When tetragonal H4 O4 Si1 (space group #88) is calculated with r2SCAN+rVV10, the magnetic moment is 0.00 μB per atom.

We ran hybrid DFT (HSE06) on orthorhombic C2 Cs1 I3 N2 (space group #59) and found that its theoretical energy gap is 4.33 eV.

When trigonal RbMn2AlO6 (rubidium manganese aluminum oxide) (space group #163) is calculated with r2SCAN+rVV10, the volume per atom is 14.0 Å³ per atom.

When tetragonal MnNi2 intermetallic (space group #139) is calculated with r2SCAN+rVV10, the magnetic moment is 0.00 μB per atom.

We ran DFT-PBE on monoclinic SrCaSc2O5 (strontium calcium scandium oxide) (space group #12) and found that its E_form is -3.21 eV per atom.

When orthorhombic Ca4NiPt4Ag intermetallic (space group #47) is calculated with DFT (r2SCAN), the volume per atom is 20.8 Å³ per atom.

We ran DFT (r2SCAN) on trigonal MnFeGaGe2 (manganese iron gallium germanide) (space group #156) and found that its crystallographic density Dx is 7.05 g/cc, its E_compound − E_competing phases is 125 meV/atom, its cohesive energy of the solid is 3.69 eV per atom and its DOS at the Fermi level is 0.31 per eV per atom.

When CaC2-type BaC2 is calculated with hybrid DFT (HSE06), the theoretical energy gap is 2.82 eV.

We ran DFT (r2SCAN) on hexagonal TiNbSn intermetallic (space group #194) and found that its crystallographic density Dx is 7.59 g/cc, its cohesive energy of the solid is 4.93 eV per atom and its DOS at the Fermi level is 0.60 per eV per atom.

When monoclinic BaMg2In2N4 (barium magnesium indium nitride) (space group #12) is calculated with DFT (r2SCAN), the E_form is -0.58 eV per atom.

We ran DFT (r2SCAN) on cubic Nb3As (niobium arsenide) (space group #223) (nonmagnetic calculation) and found that its volume per atom is 16.8 Å³ per atom. As measured, Nb3As (P42/n) has a volume of 17.22 Å³/atom (diffraction).

We ran DFT (r2SCAN) on KMnBr4 (space group I41/a) and found that its crystallographic density Dx is 3.32 g/cc, its E_compound − E_competing phases is 79 meV/atom and its cohesive energy of the solid is 2.81 eV per atom.

When monoclinic Cl1 F3 O1 (space group #11) is calculated with r2SCAN+rVV10, the crystallographic density Dx is 2.56 g/cc, the E_compound − E_competing phases is 23 meV/atom and the cohesive energy of the solid is 1.94 eV per atom.

We ran r2SCAN+rVV10 on K2Tl2Al3F13 (space group P21/m) and found that its E_form is -3.38 eV per atom.

We ran r2SCAN+rVV10 on orthorhombic KCu2VS4 (potassium copper vanadium sulfide) (space group #40) and found that its magnetic moment is 0.00 μB per atom.

We ran r2SCAN+U+rVV10 on orthorhombic MgFe2Br6 (magnesium iron bromide) (space group #58) and found that its volume per atom is 25.1 Å³ per atom.